MACE-MPA-0 (machine-learned potential) predicts that ScInGa2O6 (R3) has a bulk modulus of 176 GPa.

DFT (PBE) gives the rock-salt TiC(001) surface (slab thickness = 6.4 Å) a work function φ of 4.44 eV. Experiment gives it a work function of 3.8 eV ((001) face, experiment quoted from Oshima et al.).

PBE+D3(BJ) gives Ga(i) (q = 0) in rhombohedral Ga2CS (R3m) (28-atom cell, μi = μi(pure element)) (remark: doubtful: it includes the strain energy of another functional's geometry) an E_f of 4.24 eV.

PET-OMAD-S+D3(BJ) (machine-learned potential) predicts that monoclinic ordered Bi4Te1.5Se1.5 (C2/m) has a mean atomic volume of 29.8 A^3/atom.

DFT-LDA gives the t-HfO2(100) surface (slab thickness = 9.0 Å) (remark: doubtful: it includes the strain energy of another functional's geometry) a surface energy of 1.86 J m⁻².

DFT (PBEsol) predicts that a 2D form of ordered In0.75Ga0.25Se0.75S0.25 has an E_vac − E_CBM of 4.44 eV.

r²SCAN+rVV10 gives Be(Al) in rhombohedral ordered In0.5Al0.5P0.5Sb0.5 (R3m) (14.3% Be-doped) a calculated largest Eg near the Fermi energy of 0.559 eV and a calculated energy separation between the highest filled and lowest empty states of 0.000 eV.

HSE06@PBE predicts that the β-NaFeO2-type ZnGeN2(100) surface (slab thickness = 8.2 Å) has a calculated direct band gap of 2.400 eV. In the lab, bulk ZnGeN2 (orthorhombic, Pna21) shows a band gap of 3.3 eV.

DFT (r2SCAN) predicts that niobium-site vanadium in trigonal Ta2NbC3 (P-3m1) (site fraction 1/4) has a mean density of states in a window of roughly ±0.4 eV centred on EF of 0.334 states/eV per atom.

PET-MAD-S 1.6 (machine-learned potential) predicts that silver subfluoride (Ag2F) (P-3m1) has a mean atomic volume of 14.8 A^3/atom. Experimentally, it has a volume of 14.56 Å³/atom (diffraction).

DFT (PBEsol) gives Bi(Sb) (next to 2 Se and 4 Te) in triclinic ordered Sb2Se0.5Te2.5 (P-1) (site fraction 1/12) a substitution energy E_sub of -0.25 eV.

PBE+D3(BJ) predicts that Te(I) (next to 2 Cd) in tetragonal ordered Cd0.5Hg0.5I2 (P-4m2) (6.25% Te-doped) has a lattice parameter along the a axis of 4.386 Å, a unit cell dimension c of 12.39 Å, a mean dopant–neighbour distance over the 2 closest atoms of 2.768 Å and a change in average atomic volume of -1.436 %.

rev-vdW-DF2 predicts that a 2D form of monoclinic ordered W0.5Mo0.5SSe (Pm) (2-layer) (remark: doubtful) has a valence band maximum below the vacuum level of 6.02 eV.

SCAN gives a sheet of TiSn2S6 an E_vac − E_CBM of 5.90 eV.

DFT (r2SCAN) gives orthorhombic PtNiSi2 (Pmn2_1) (remark: doubtful: it includes the strain energy of another functional's geometry) an E_f of -0.56 eV per atom.

DFT (PBEsol) predicts that Cr2ReMoO12 (Pm) (remark: doubtful) has a mean density of states in a window of roughly ±0.4 eV centred on EF of 0.147 states/eV per atom.

DFT (PBE) gives V(Te) (q = 0) (next to 1 Sb and 2 Sc) in a sheet of Bi2ScSbSe2Te4 (supercell size: 20 atoms) a distance between the outermost atomic planes of 7.232 Å, a mean outward displacement of first-shell atoms from the defect site of -0.045 Å and a displacement d_max of the most displaced host atom of 0.412 Å.

DFT (PBEsol) gives the (001) surface of TiSe (Pnma) (6.2 Å film) an average distance from each atom to its closest neighbor of 2.522 Å, a film thickness measured between the outermost atomic centers of 5.092 Å and a closest atom–atom distance of 2.504 Å.

DFT-LDA gives Li(Zn) in orthorhombic ZnGaAlO4 (Imma) (site fraction 1/4) (remark: doubtful: it includes the strain energy of another functional's geometry) a substitution energy E_sub of 1.20 eV.

MEAM (force field) predicts that the (001) surface of Mn (Fm-3m) (7.0 Å film) has a surface energy of 1.59 J m⁻².

DFT-LDA gives the tetragonal PdPb2(101) surface (I4/mcm) (slab thickness = 9.1 Å) a mean density of states in a window of roughly ±0.2 eV centred on EF of 0.594 states/eV per atom.

DFT (PBE) predicts that trigonal TiPtSe4 (P-3m1) has a mean density of states in a window of roughly ±0.4 eV centred on EF of 0.300 states/eV per atom.

DFT (PBEsol) predicts that In(Sn) in hexagonal Cu3Sn (P6_3/mmc) (site fraction 1/6) has a substitution energy E_sub of 0.08 eV.

PBEsol+D3 predicts that a 2D form of tetragonal CuSnO2 (P4mm) (2-layer) has a mean density of states in a window of roughly ±0.2 eV centred on EF of 0.308 states/eV per atom.